Task: estimate the SCAN0 result for trigonal SiBi4Se7 in P-3m1, no. 164.
Answer: calculated smallest direct gap 1.494 eV

Q: What does rSCAN give for L12 Pd3Ti (-3.6% uniaxial deformation along [111])?
A: The calculated band gap is 0.00 eV.

Task: estimate the r²SCAN result for trigonal Si3C2Sn in P3m1, no. 156 (P = 4 GPa).
Answer: change in volume -2.880 %

Q: What does r²SCAN give for hexagonal InV3 in P63/mmc, no. 194?
A: The density is 7.191 g/cm³, the mean distance to the nearest neighbour is 2.613 Å, the lattice constant a is 5.669 Å, the lattice constant c is 4.441 Å and the mean distance from the In site to its 12 nearest neighbours is 2.852 Å.

Task: estimate the PBEsol result for rhombohedral NbTiC in R3m, no. 160.
Answer: volume 13.3 Å³ per atom

Task: estimate the TASK result for monoclinic GaAlNa2S4 in C2, no. 5.
Answer: calculated smallest direct gap 4.295 eV

Task: estimate the r2SCAN+rVV10 result for trigonal W2Pb2S3Se5 in P3m1, no. 156.
Answer: density of states within about 0.4 eV of the Fermi level 0.497 states/eV per atom

Q: What does PBEsol give for tetragonal Ag7Fe in I4/mmm, no. 139 (remark: doubtful)?
A: The density of states within about 0.4 eV of the Fermi level is 0.689 states/eV per atom.

Q: What does MACE-MPA-0 (machine-learned potential) give for orthorhombic Ni2W3Ta in Cmmm, no. 65?
A: The lowest optical phonon at the zone centre (negative if imaginary) is 48.06 cm⁻¹.

Q: What does PBEsol+SOC give for tetragonal NpS2 in P4/nmm, no. 129?
A: The density of states within about 0.2 eV of the Fermi level is 1.754 states/eV per atom, the largest spin moment on one atom is 3.104 μB and the largest orbital moment on one atom, in size is 2.696 μB.

Task: estimate the LDA result for orthorhombic AlInZnZr in Pmmm, no. 47.
Answer: energy of formation -0.42 eV per atom

Task: estimate the LDA result for trigonal Mo3NbSe7Te in P3m1, no. 156 (under biaxial strain of +2% in the (0001) plane, other dimensions fixed) (remark: doubtful: the average over energy may be far from the value at the Fermi level itself, and can even change the other way).
Answer: density of states within about 0.4 eV of the Fermi level 0.254 states/eV per atom

Task: estimate the r²SCAN result for Ge5Si4C in Imm2 (at 10 GPa).
Answer: lattice constant a 3.649 Å, lattice constant b 3.694 Å, lattice constant c 26.07 Å, density 4.607 g/cm³, mean distance to the nearest neighbour 2.221 Å and shortest distance from Ge to its first shell of neighbours 2.115 Å

Task: estimate the PBEsol result for hexagonal Cu4Ti3SiGe in P-6, no. 174.
Answer: energy of formation -0.43 eV per atom

Task: estimate the HSE06+D3 result for cubic silicon tetrachloride (SiCl4) in I-43m, no. 217 (remark: doubtful: two programs disagree under rev-vdW-DF2).
Answer: lattice constant a 7.151 Å

Q: What does PBEsol give for cubic TlBiF6 in Fm-3m, no. 225?
A: The hole mass (harmonic mean over directions) is 0.726 m_e.

Q: What does r²SCAN give for Cu3AuS2 in R32 (remark: without LO-TO splitting)?
A: The top optical phonon is 396 cm⁻¹.

Task: estimate the PBEsol result for monoclinic Zn2Cd2MgO5 in Cc, no. 9.
Answer: energy of formation -1.52 eV per atom

Task: estimate the MACE-MPA-0 (machine-learned potential) result for hexagonal CuCaPH in P63mc, no. 186 (remark: without LO-TO splitting).
Answer: top optical phonon 1276 cm⁻¹

Task: estimate the rMS-RPBEl result for monoclinic SbSe2 in C2, no. 5 (remark: doubtful).
Answer: mean electron mass 0.27 electron masses

Q: What does WC give for tetragonal Ag5Ca4Sr in P4/mmm, no. 123?
A: The energy of formation is -0.29 eV per atom.

Q: What does PBEsol give for a two-dimensional structure of PtTaSe2Te2?
A: The density of states within about 0.2 eV of the Fermi level is 0.548 states/eV per atom.

Q: What does LDA give for monoclinic Ge2TeSe6 in C2/m, no. 12?
A: The calculated band gap is 0.00 eV.

In experiments on BaTi2O5 (C2), the optical gap is 3.4 eV (roughly, at an unstated temperature, from the optical absorption edge, on a single crystal).
Q: What does r²SCAN give for BaTi2O5 in C2/m (at 4 GPa)?
A: The calculated band gap is 2.28 eV.